First-principles data

[LDA] MnCoNiGe (F-43m): net spin moment = 1.09 μB/atom; vs observed: MnCoNiGe (alloy, Fm-3m): saturation moment per atom = 1.025 μB (5 K, magnetisation isotherm to 50 kOe)
[PBE] tetragonal Pd2NiP (I-4): net spin moment = 0.00 μB/atom
[PBE] rock salt chromium nitride (Fm-3m), -3% uniaxial deformation along [111] (remark: not the ground state): net spin moment = 1.20 μB/atom
[r2SCAN+rVV10] trigonal V2SSe3 (P3m1), (0001) in-plane biaxial strain of +1%: net spin moment = 0.32 μB/atom
[vdW-DF] monoclinic BiMn2SbO6 (Cm): net spin moment = 0.80 μB/atom
[HSE06] spinel Sc2MnS4, +1.6% uniaxial deformation along [001]: net spin moment = 0.71 μB/atom
[PBE+U] Fe3V2O8 (Cmce): net spin moment = 0.92 μB/atom
[PBEsol] rutile vanadium dioxide (P42/mnm): net spin moment = 0.33 μB/atom
[revPBE] orthorhombic FeCoB2 (Amm2): net spin moment = 0.23 μB/atom
[LDA] trigonal Fe3CoPtNi (P3m1), (0001) in-plane biaxial strain of -0.75% (remark: doubtful): net spin moment = 1.45 μB/atom
[PBE] rhombohedral TaV2MoSe6 (R3): net spin moment = 0.31 μB/atom
[HSE06] tetragonal MnCd2S3 (I-4m2): net spin moment = 0.00 μB/atom
[PBE+U] Eu5Si2Bi2 (Cmce): net spin moment = 4.02 μB/atom
[r²SCAN] Cs2Mn3SnF12 (R-3m): net spin moment = 0.28 μB/atom
[r²SCAN] HoAgS2 (I41/amd): net spin moment = 1.00 μB/atom
[r²SCAN] tetragonal Fe3PtNi (P4mm): net spin moment = 2.02 μB/atom